Simulation summary

Experiment gives unstrained Nb3Au (Pm-3n) a volume of 17.73 Å³/atom (diffraction).
Q: What does r²SCAN give for A15 Nb3Au (-3% strain applied along the [111] axis)?
A: The volume is 17.6 Å³/atom.

Q: What does MACE-MPA-0 (machine-learned potential) give for CoPd3Ni2 (Amm2) (+3% biaxial strain in the (001) plane)?
A: The energy relative to the unstrained cell is 17.37 meV/atom and the mean in-plane stress, positive in tension is 6.648 GPa.

Task: estimate the GGA-PBE result for ZrTaSi2 (R-3m).
Answer: lattice constant a 3.726 Å, lattice constant c 18.25 Å, density 7.455 g/cm³ and mean distance to the nearest neighbour 2.611 Å

Q: What does SevenNet-0 (machine-learned potential) give for Cs4MgAs2Cl12 (R-3m)?
A: The shear modulus (Hill average) is 3.54 GPa, the Young's modulus (Hill average) is 9.43 GPa, the elastic constant C11 is 17.71 GPa, the elastic constant C12 is 7.50 GPa, the elastic constant C13 is 5.14 GPa and the elastic constant C33 is 13.95 GPa.